Computed values

- RuMo4 (space group I4/mmm), at 3 GPa: SevenNet-0 (machine-learned potential) (remark: doubtful: it relaxed to a cell whose proportions differ from the given one's by over 8%) volume 15.5 Å³ per atom
- monoclinic LiPO2H2 (space group C2/m): MACE-MPA-0+D3(BJ) (machine-learned potential) (remark: doubtful: it relaxed to a cell whose proportions differ from the given one's by over 8%) volume 13.0 Å³ per atom [measured: volume = 12.86 Å³/atom (293 K, diffraction)]